NiAs-type SnCu (P63/mmc), -2.4% biaxial strain in the (0001) plane by PBEsol => out-of-plane strain ε_⊥ for the (0001) orientation 1.776 %
NaZn2 (Fd-3m, #227) by PBEsol => volumetric mass density 4.740 g/cm³, mean nearest-neighbour distance 2.824 Å, a 7.553 Å, Zn-site bond length averaged over the 6 nearest neighbours 2.670 Å
wurtzite ZnSe by PBE => K_0 57 GPa [lab value: ZnSe (zincblende, F-43m): bulk modulus 62 GPa (ultrasonic)]
hcp Ag (P6_3/mmc, #194) by EAM (force field) => cell volume per atom 17.1 Å³/atom [lab value: volume 17.81 Å³/atom (diffraction)]
ScTi2B6 (R-3m, #166) by PBEsol => K_0 242 GPa
TaNb2CN2 (P-6m2, #187) by PBEsol => D(E) averaged from about 0.2 eV below to about 0.2 eV above E_F 0.400 states/eV per atom, arithmetic mean of the Voigt and Reuss shear moduli 203.2 GPa, Young's modulus (Voigt–Reuss–Hill average) 504.3 GPa, c11 580.9 GPa, c12 210.8 GPa, c13 133.9 GPa
V2MoB6 (R-3m) by PBEsol => K_0 308 GPa
Cu (Fm-3m), -1.6% biaxial strain in the (001) plane by r2SCAN => D(E) averaged from about 0.2 eV below to about 0.2 eV above E_F 0.284 states/eV per atom, average band velocity magnitude at E_F 11.44 10⁵ m/s, Drude ħω_p (rms average over x, y and z) 9.311 eV, unscreened plasma energy in the basal plane 9.297 eV, bare c-axis plasma frequency ω_p,c 9.338 eV, product of resistivity and electron mean free path, averaged over directions 6.513 10⁻¹⁶ Ω m² [lab value: unstrained Cu (Fm-3m): plasma energy 8.8 eV (Drude fit to optical data), plasma energy 9.3 eV (optical constants), plasma energy 9.3 eV (bulk, Drude parameter)]
CsAu (Pm-3m, #221), uniaxial [001] strain of -1.2% by PBE+D3(BJ) (remark: doubtful) => average electron effective mass 0.24 mₑ
2H-SnS2, uniaxial [1-100] strain of -2.25% by HSE06@PBE => calculated lowest direct bandgap 2.676 eV [lab value: unstrained SnS2 (CdI2 type, P-3m1): smallest direct gap 2.88 eV (single crystal, forbidden direct transitions, optical absorption)]
pyrite FeS2 (Pa-3, #205) by PBE => cell volume per atom 13.3 Å³/atom [lab value: volume 13.25 Å³/atom (295 K, diffraction)]
ordered Cd0.5Mg0.5S (R3m, #160) by PBE0@PBE => calculated VBM–CBM gap 3.62 eV
hexagonal close-packed Y by PBEsol (remark: without LO-TO splitting) => highest-frequency Γ mode without LO–TO splitting 153 cm⁻¹
α-Ti, (0001)-plane biaxial strain: +3% by PET-OMat-S (machine-learned potential) => E(ε) − E(0) 20.58 meV atom⁻¹, average in-plane stress (σ_xx + σ_yy)/2 (tensile > 0) 5.823 GPa
powellite (CaMoO4) by LDA => cell volume per atom 12.1 Å³/atom [lab value: volume 12.99 Å³/atom (298 K, diffraction)]
cubic ReO3, at 5 GPa by rev-vdW-DF2 => average band velocity magnitude at E_F 8.471 10⁵ m/s